Q: What does HSE06 give for Ag8SiS6 in Pna21?
A: The volume per atom is 20.3 Å³ per atom.
In experiments on it, the volume is 19.59 Å³/atom (diffraction).

Q: What does revPBE+D3 give for PbFCl-type SrClF?
A: The volume per atom is 20.0 Å³ per atom.
In the lab, SrClF (P4/nmm) shows a volume of 19.74 Å³/atom (diffraction).

Task: estimate the HISS result for hexagonal CuS (on the r2SCAN structure).
Answer: computed band gap E_g 0.00 eV

Q: What does PBEsol give for zincblende ZnS (on the r2SCAN structure) (remark: on the structure from r²SCAN)?
A: The high-frequency dielectric constant ε_∞ is 6.10.
Measurements on ZnS (F-43m) find an electronic permittivity of 5.07 (zincblende).

Task: estimate the MS2 result for HoAu3 in Pmmn.
Answer: formation energy per atom -0.71 eV/atom

Task: estimate the LAK result for Cs2Ag2TiS4 in P42/mcm.
Answer: formation energy per atom -1.23 eV/atom

Q: What does PET-OMat (a learned potential that was trained on PBE), at its own relaxed structure and not DFT's give for PrH2 in Fm-3m?
A: The volume per atom is 14.2 Å³ per atom.
As measured, it has a volume of 13.99 Å³/atom (diffraction).

Q: What does PBE give for YbIn3 in Pm-3m?
A: The lattice constant a is 4.668 Å.
Experimentally, YbIn3 (Pm-3m) has a = 4.616 Å (diffraction).

Task: estimate the PBE result for Ba2YInSe5 in Cmc21.
Answer: volume per atom 30.8 Å³ per atom
When it is measured, the volume is 29.37 Å³/atom (153 K, diffraction).

Q: What does r2SCAN0 give for orthorhombic LuFeO3?
A: The spin moment at the Fe site is 4.06 μ_B.
As measured, LuFeO3 (P63cm) has an ordered moment of 2.84 μB (for Fe, at 6 K, by neutron diffraction, on a bulk sol-gel sample).

Q: What does PBE0 give for Pb4V2O4(Se2O5)(SeO3)4 in Fdd2 (on the r2SCAN structure)?
A: The computed band gap E_g is 4.33 eV.

Q: What does r2SCAN+rVV10 give for Ni3Si in Pm-3m?
A: The lattice constant a is 3.455 Å.
Experiment gives Ni3Si (Pm-3m) a = 3.5 Å (L1_2).

Task: estimate the PBE+D3 result for Sb5O7I in P21/c.
Answer: lattice constant a 6.780 Å, lattice parameter b 12.593 Å, length of lattice vector c 13.434 Å and unit-cell angle β 121.36 deg

Q: What does r2SCAN+U give for BaV6O11 in P63/mmc?
A: The G_iso is 81.9 GPa, the isotropic Young's modulus is 215 GPa and the isotropic Poisson's ratio is 0.310.

Q: What does rev-vdW-DF2 give for Ti2AlC MAX phase in P63/mmc (remark: without LO-TO splitting)?
A: The highest optical phonon frequency at Γ is 649 cm⁻¹.

Task: estimate the optB88-vdW result for C15 ZrV2.
Answer: lattice constant a 7.323 Å
As measured, it has a = 7.45 Å (C15).

Q: What does G0W0@r2SCAN, plus r2SCAN's shift by spin-orbit coupling give for 2H-SnS2 in P-3m1 (on the r2SCAN+rVV10 structure)?
A: The computed band gap E_g is 2.59 eV.
When it is measured, the band gap is 2.17 eV.

Q: What does OFR2 give for HfRh3 in Pm-3m?
A: The compressional wave velocity v_p is 5.51 km/s, the transverse speed of sound is 3.05 km/s and the θ_D is 409 K.
Experiment gives HfRh3 (Pm-3m) a Debye temperature of 400 K (calorimetric, annealed 3 h at 1700 C).

Q: What does B3LYP give for PbFCl-type BaClF?
A: The G_iso is 18.4 GPa, the isotropic Young's modulus is 47.9 GPa, the isotropic Poisson's ratio is 0.305, the c11 is 69.2 GPa, the c12 is 21.8 GPa and the c13 is 32.3 GPa.
In the lab, it shows a C11 of 71.9 GPa (sound velocities), a C12 of 28.2 GPa (sound velocities) and a C13 of 31.9 GPa (sound velocities).

Task: estimate the HSEsol result for eitelite Na2Mg(CO3)2.
Answer: formation energy per atom -2.01 eV/atom

Q: What does PBEsol give for MgFe2O4 in Imma?
A: The spin moment at the Fe site is 3.23 μ_B.
Measurements on MgFe2O4 (spinel, Fd-3m) find an ordered moment of 2.48 μB (for Fe, Fe3+ on octahedral B site, 14 mol% Mg on A sites, neutron diffraction).

Q: What does PBE+D3 give for A15 Nb3Ge?
A: The lattice constant a is 5.099 Å.
When it is measured, a = 5.158 Å (A15, neutron irradiated to 2.1e19 n/cm2, disordered, X-ray diffraction).

Q: What does LC-ωPBE give for La4Cu6MnS10 in P-1 (on the r2SCAN structure)?
A: The computed band gap E_g is 7.19 eV.

Task: estimate the r2SCAN result for cubic SrF2 in Fm-3m (on the r2SCAN+D4 structure).
Answer: high-frequency dielectric constant ε_∞ 2.16
Measurements on it find an electronic permittivity of 2.08 (square of refractive index, labelled sodium D line).

Task: estimate the HSE06 result for L12 ErPt3.
Answer: volume per atom 16.7 Å³ per atom
In experiments on it, the volume is 16.63 Å³/atom (diffraction).

Q: What does r2SCAN give for CsVO3 in Pbcm?
A: The lattice constant a is 5.462 Å, the lattice parameter b is 12.293 Å and the length of lattice vector c is 5.782 Å.
In the lab, it shows a = 5.393, b = 12.249, c = 5.786 Å (diffraction, on the paper's own axes).

Q: What does rVV10 give for zircon-type HoPO4?
A: The lattice constant a is 6.920 Å and the length of lattice vector c is 6.086 Å.
Measurements on it find a = 6.877, c = 6.018 Å (xenotime, single crystal, single-crystal X-ray diffraction).

Task: estimate the LDA result for PbCu2O2 in C2/c.
Answer: volume per atom 13.9 Å³ per atom
Measurements on it find a volume of 15.08 Å³/atom (diffraction).

Task: estimate the HSE06 result for B2 TlCl (on the r2SCAN+rVV10 structure) (remark: on the structure from r²SCAN+rVV10, of the electrons alone, at long wavelengths).
Answer: RI 2.23 and birefringence magnitude 0.000
Experiment gives TlCl (Pm-3m) a refractive index of 2.198 (at 750 nm, 298 K).

Q: What does HISS give for SrCu2O2 in I41/amd (on the r2SCAN structure)?
A: The computed minimum direct energy gap is 3.76 eV.
In experiments on SrCu2O2 (I41/amd), the band gap is 3.2 eV (p-type).

Q: What does HSE06 give for Ba4Cu3Ge20 in Pm-3n?
A: The lattice constant a is 10.716 Å.
When Ba4Cu3Ge20 (Pm-3n) is measured, a = 10.676 Å (diffraction).

Task: estimate the HSE06 result for ZnAl2O4 spinel in Fd-3m.
Answer: c33 305 GPa, c44 151 GPa and c66 151 GPa
In the lab, it shows a C44 of 139 GPa (spinel, single crystal, 298 K, Brillouin scattering).